Si7C6Ge (Imm2)
functional: PET-OMat-S (machine-learned potential)
heat of formation: -0.1 eV/atom

In4TeSe2S, two-dimensional structure
functional: LDA
remark: doubtful
E_vac − E_VBM: 6.0 eV

AlGa2AsSb2 (P3m1)
functional: PBEsol
lattice parameter a: 4.238 Å
lattice parameter c: 10.36 Å
volumetric mass density: 4.997 g/cm^3
mean nearest-neighbour distance: 2.556 Å

vanadium nickel phosphide VNiP (F-43m), +2.4% shear strain between [001] and [110]
functional: PBEsol
magnetization M: 0.6 μB/atom

Al4P3As (R3m), -1% uniaxial strain along [1-100]
functional: PBE
V/N: 21 Å³ per atom

cubic CsPbF3 (Pm-3m)
functional: PBE
remark: doubtful
hole effective mass (harmonic mean over directions): 0.337 m₀

Ag (Fm-3m), at 9 GPa
functional: PBEsol
electronic density of states near the Fermi level (within about 0.2 eV): 0.251 states/eV per atom
average band velocity magnitude at EF: 14.52 10⁵ m/s
Tm: 1712 K
lab value: Ag (fcc, Fm-3m) at ambient pressure: melting point 1234 K

GaAlP2 (P3m1), at 4 GPa
functional: r2SCAN
lattice parameter a: 3.798 Å
lattice parameter c: 12.52 Å
volumetric mass density: 3.370 g/cm^3
mean nearest-neighbour distance: 2.330 Å
min. Al–1NN distance: 2.330 Å
maximum distance from Al to its first-shell neighbors: 2.343 Å

cadmium zinc sulfide Cd5ZnS6 (P3m1)
functional: PBE
V/N: 25 Å³ per atom

WTaAg2 (Imm2), at 3 GPa
functional: PBEsol
electronic density of states near the Fermi level (within about 0.2 eV): 0.947 states/eV per atom
average band velocity magnitude at EF: 2.753 10⁵ m/s

Ir2Al9 (P21/c)
functional: SevenNet-0 (machine-learned potential)
heat of formation: -0.5 eV/atom

intermetallic Ni3Cu4 (C2/m), +0.5% uniaxial strain along [010]
functional: PET-OMat-S (machine-learned potential)
strain-induced change in total energy: 0.162 meV atom⁻¹
uniaxial stress (+ tensile, − compressive): 0.882 GPa

intermetallic Hf3Ti3PtAl2 (Amm2)
functional: PBE
heat of formation: -0.4 eV/atom

Cr2PI (Pmn2_1), +1% uniaxial strain along [001]
functional: PBE
V/N: 20 Å³ per atom

NbSiC2 (P3m1), P3m1 order with 12% unlike pairs
functional: PET-MAD-S 1.6 (machine-learned potential)
heat of formation: -0.1 eV/atom

Al2AsSb (R3m), +1% biaxial strain in the (11-20) plane
functional: PBE
strain perpendicular to the (11-20) plane: -0.563 %

Mg3Sb2P4 (P-43m), +3.6% biaxial strain in the (001) plane, other dimensions held
functional: PBEsol
mean nearest-neighbour distance: 2.683 Å
min. Sb–1NN distance: 2.662 Å
maximum distance from Sb to its first-shell neighbors: 2.755 Å

D019 AlTi3
functional: r2SCAN
V/N: 17 Å³ per atom
lab value: volume 16.72 Å³/atom (300 K, diffraction)

intermetallic W3Ta4 (R-3m)
functional: PET-OMat-S (machine-learned potential)
remark: without LO-TO splitting
top zone-centre optical mode: 172 cm^-1

As8Te9 (R-3m)
functional: LDA
heat of formation: 0.0 eV/atom

ReZrS2Te2 (P-6m2), on the lattice of MoReS2Te2
functional: PBE+D3(BJ)
electronic density of states near the Fermi level (within about 0.2 eV): 0.940 states/eV per atom

barium strontium zirconium oxide BaSrZr2O6 (I-42m)
functional: revPBE
remark: doubtful: it includes the strain energy of another functional's geometry
heat of formation: -3.1 eV/atom

SnGe3Se3Te (Pm)
functional: LDA
calculated lowest direct band-gap energy E_dir: 0.474 eV

GaSc5N6 (Cm)
functional: PET-MAD-S 1.6 (machine-learned potential)
B0: 151 GPa